Simulation summary

- Pd3Co [P63/mmc, #194], (0001) biaxial strain, ε∥ = +1.5%, ε⊥ = 0: DFT (PBEsol) magnetization M 0.78 μB per atom [experiment: unstrained Pd3Co (alloy, Fm-3m): saturation moment per atom 0.85 μB (magnetic induction)]
- Ni3Fe [I4/mmm, #139], constrained to the Ni3Al lattice: r2SCAN+rVV10 magnetization M 1.28 μB per atom [experiment: unstrained Ni3Fe (Pm-3m): saturation moment per atom 1.183 μB (magnetic induction)]
- UPd2Pb2 [I4/mmm, #139]: DFT-LDA magnetization M 0.00 μB per atom
- Cr3NiAl4 [P4/mmm, #123]: WC magnetization M 0.95 μB per atom